Computed values

PBEsol predicts that a sheet of CdGeBr4Cl2 has an electron affinity of 5.23 eV.

PBE predicts that a (0 0 1) slab of HfTi2N3 (Immm) (film thickness 18.3 Å) (remark: doubtful: it includes the strain energy of another functional's geometry) has a surface energy γ of 2.69 J/m2.

PBE+D3(BJ) gives a two-dimensional crystal of BiSbSTe2 (R3m) (layer count 1) (remark: doubtful) an IP of 6.04 eV.

PBEsol predicts that a neutral H interstitial in Sc3AlN4 (I4/mmm) (32-atom cell) has a computed largest spacing between adjacent energy levels near the Fermi level of 0.333 eV and a computed highest occupied to lowest unoccupied eigenvalue gap of 0.000 eV.

r2SCAN gives rock salt titanium monocarbide (remark: doubtful: it includes the strain energy of another functional's geometry) an enthalpy of formation of -1.02 eV per atom. When it is measured, the formation enthalpy is -184.1 kJ/mol (298.15 K, oxygen bomb calorimetry).

r²SCAN+rVV10 gives a Fe substitutional on Co (Fe(Co)) in Ba2CoO4 (Pnma) (sublattice concentration 1/4) (remark: not the ground state) a M_tot per cell of 19 μB and a maximum spin magnetic moment on a single atom of 2.908 μB.

PET-OMat-S (machine-learned potential) predicts that BaYbPBr (R3m) (remark: doubtful: it relaxed to a cell whose proportions differ from the given one's by over 8%) has a V/N of 29.4 Å^3/atom.

r2SCAN predicts that a (0 0 1) slab of lautite (CuAsS) (film thickness 8.0 Å) has a DOS within ~0.2 eV of E_F of 0.527 states/eV per atom.

PET-OMAD-S (machine-learned potential) gives a (1 0 0) slab of Mo3Ag2 (C2/m) (film thickness 6.8 Å) a surface energy γ of 2.75 J/m2.

LAK gives LaNi2SiGe (Fmm2) (remark: doubtful) a DOS within ~0.4 eV of E_F of 0.685 states/eV per atom.

PBE gives beta-digallium triselenide (Cc) a lattice parameter a of 6.812 Å, a unit-cell edge length b of 11.99 Å and a cell length c of 6.775 Å. In the lab, it shows a = 6.661, b = 11.652, c = 6.649 Å (X-ray powder diffraction, on the paper's own axes).

PBEsol+U gives the (100) surface of TiO2(B) (C2/m) (11.5 Å film) an IP of 7.36 eV. Measurements on TiO2 (phase not stated) find an ionisation energy of 7.3 eV.

PBEsol gives a neutral Mo-on-W antisite in a sheet of WMo2S6 (36-atom cell) an electron affinity of 4.18 eV.

PBEsol predicts that WReO6 (P4/mmm) has a DOS within ~0.4 eV of E_F of 0.166 states/eV per atom.

MACE-MPA-0+D3(BJ) (machine-learned potential) gives Cu2WS2Se2 (Fmm2) a V/N of 22.1 Å^3/atom.

r²SCAN+rVV10 predicts that Cs2SiCl5F (I4mm) has a computed E_gap of 4.27 eV.